Computed values

Crystal & Space group & System & Theory & Remark & Result & experimental value \\
\hline
TiMoCoAu intermetallic & P4mm & - & GGA-PBE & - & cell volume per atom 15.0 Å³/atom & - \\
fluorite-type platinum dialuminide & - & neutral point defect Al_Pt, Al-rich environment, 48 atoms per supercell & GGA-PBEsol & - & defect formation energy 0.12 eV & - \\
TiCrTa2O8 (titanium chromium tantalum oxide) & Imm2 & - & r²SCAN+rVV10 & - & cell volume per atom 11.0 Å³/atom & - \\
AgAsO3 & C2/c & - & r²SCAN+D3(BJ)-ATM & doubtful: it includes the strain energy of another functional's geometry & enthalpy of formation -0.93 eV per atom & - \\
InGaSb2 & Cm & (010) surface, 11.4 Å film & PBEsol+D3(BJ) & - & workfunction 4.30 eV & - \\
alpha-tin monosulfide & - & 2D sheet, 2 ML & r²SCAN & doubtful & calculated band gap Eg 1.32 eV & SnS (Pnma): optical gap 1.41 eV (film, 4 layers, 1.8 nm, optical absorbance) \\
CoPd2Ni & P4/mmm & - & GGA-PBE & - & cell parameter a 3.826 Å; unit-cell edge length c 3.640 Å & - \\
GaAlB2N4 & P3m1 & - & DFT-LDA & - & calculated direct gap Eg,dir 3.964 eV & - \\
Ge3STe2(010) slab & Cm & film 8.1 angstroms in thickness & GGA-PBE & doubtful: it includes the strain energy of another functional's geometry & E_surf 0.17 J/m^2 & - \\
MgCdSn2O6 (magnesium cadmium tin oxide) & R3 & point defect Al_Sn (site 1 of 2), 25% Al substitution & GGA-PBEsol & - & net magnetic moment of the simulation cell (spin only) 0.998 Bohr magnetons; largest on-site spin moment 0.109 Bohr magnetons & - \\
pyrite-type ruthenium ditelluride(001) slab & - & film 6.5 angstroms in thickness & PBE0@PBE & - & ionisation energy 5.70 eV & - \\
FeB-type titanium monosilicide(001) slab & Pnma & film 5.0 angstroms in thickness & PET-OMat-S (machine-learned potential) & - & E_surf 2.27 J/m^2 & - \\
GaAlO3 (gallium aluminum oxide) & R-3 & (0001) surface plane, film 17.7 angstroms in thickness & HSE06@PBE & - & ionisation energy 7.94 eV & - \\
cristobalite-type boron phosphate & - & point defect Ge_B, substitution level 1/5 & GGA-PBE & - & energy of substitution 4.35 eV & - \\
iridium & - & (001) slab, ca. 10 Å thick & vdW-DF & - & calculated band gap Eg 0.00 eV & - \\
scheelite-type silver perrhenate(001) slab & - & film 8.5 angstroms in thickness & BLYP & doubtful: it includes the strain energy of another functional's geometry & E_surf -0.02 J/m^2 & - \\
Ag & R-3m & (0001) surface, 14.2 Å film & GGA-PBE & doubtful: it includes the strain energy of another functional's geometry & E_surf 0.74 J/m^2 & Ag (Fm-3m): mean surface energy 1.086 J/m² \\
HfTa2Mo2C5 & C2/m & - & RPBE & - & electronic density of states near the Fermi level (within about 0.4 eV) 0.326 states/eV per atom & - \\
HfZrSi2 (hafnium zirconium silicide) & Pmn2_1 & (100) surface plane, film 7.5 angstroms in thickness & PET-OMAD-S (machine-learned potential) & - & E_surf 2.00 J/m^2 & - \\
yttrium scandate(010) slab & P2_1/m & film 7.5 angstroms in thickness & HSE & - & calculated direct gap Eg,dir 4.611 eV & - \\
Al2PAs(11-20) slab & R3m & film 5.9 angstroms in thickness & HSE & - & calculated band gap Eg 0.94 eV & - \\
In5GaSe4S2 & Cm & sheet, 2 layers & PBEsol+D3(BJ) & - & calculated direct gap Eg,dir 1.134 eV & - \\
rock-salt LiCl & Fm-3m & (110) surface, 20.0 Å film & GGA-PBE & - & average nearest-neighbor distance 2.490 Å; z_max − z_min of the slab's atomic positions 18.27 Å; min. internuclear distance 2.359 Å & - \\
Al2GaP2As & P3m1 & (11-20) surface, 3.9 Å film & PET-OMat-S+D3(BJ) (machine-learned potential) & - & E_surf 0.86 J/m^2 & - \\